DFT results

iron(III) arsenate (FeAsO<sub>4</sub>) (F-43m); r2SCAN+U; formation energy from the elements: -1.44 eV/atom; vs experiment: FeAsO4 (P21/c): formation enthalpy -899 kJ/mol (298.15 K, calorimetry)
Ti<sub>2</sub>CoNi (P4/mmm); r²SCAN; net spin moment: 0.00 μ_B/atom
Mn<sub>5</sub>RhIr<sub>2</sub> (Cmmm); r²SCAN; average volume per atom: 13.8 Å3/atom
scandium sesquiselenide (Sc<sub>2</sub>Se<sub>3</sub>) (Fddd); r2SCAN+rVV10; formation energy from the elements: -1.98 eV/atom